Computed values

Formula & Space group & Functional & Remark & Result & expt. \\
\hline
Na$_2$H$_2$F$_3$(HF$_2$) & C2/m, monoclinic & HSE06 & - & calculated minimum direct energy gap 9.21 eV; density 2.10 g cm⁻³; formation energy with respect to competing phases 18 meV per atom & - \\
Ba$_2$Sb$_2$Se$_5$ & P-3m1, trigonal & r2SCAN+rVV10 & the crystal is unstable & reaction energy ΔE$_{rxn}$ for decomposition releasing Se(s) 0.14 eV per Se atom & - \\
zirconium silicon telluride (ZrSiTe) & P4/nmm, tetragonal & HSE06+D3 & - & volume 19.7 Å³/atom & volume = 21.66 Å³/atom (295 K, diffraction) \\
lutetium tungstate (Lu$_2$W$_3$O$_{12}$) & P-4m2, tetragonal & PBE & - & density 4.44 g cm⁻³; formation energy with respect to competing phases 121 meV per atom; crystal binding energy relative to isolated atoms 6.74 eV atom⁻¹ & - \\
Ba$_2$AgBSe$_4$ & Fddd, orthorhombic & r2SCAN+rVV10 & - & density 5.45 g cm⁻³; formation energy with respect to competing phases 109 meV per atom; crystal binding energy relative to isolated atoms 4.31 eV atom⁻¹ & - \\
cubic cesium silver antimony bromide & - & r2SCAN & - & density 4.56 g cm⁻³; formation energy with respect to competing phases -4 meV per atom; crystal binding energy relative to isolated atoms 2.72 eV atom⁻¹ & - \\
Ba$_2$Pb$_2$Pa$_2$O$_{11}$ & Amm2, orthorhombic & r2SCAN & - & magnetic moment per atom 0.00 μB/atom & - \\
matlockite-type bismuth oxybromide & - & r2SCAN+rVV10 & - & density 8.08 g cm⁻³; formation energy with respect to competing phases -90 meV per atom; crystal binding energy relative to isolated atoms 3.59 eV atom⁻¹ & density = 8.082 g/cm³ (tetragonal, 288 K) \\
NiTa2O6 & P42/mnm & PBE & - & density 8.23 g cm⁻³; formation energy with respect to competing phases 35 meV per atom; crystal binding energy relative to isolated atoms 6.78 eV atom⁻¹ & - \\
BaSrS4 & C2/m & r2SCAN+rVV10 & - & magnetic moment per atom 0.00 μB/atom & - \\
indium oxychloride (InOCl) & Pmmn, orthorhombic & r2SCAN & - & O p character of the valence band edge 87 % & - \\
Cd2Al2Te5 & Imm2 & r2SCAN & - & calculated VBM–CBM gap 1.00 eV & - \\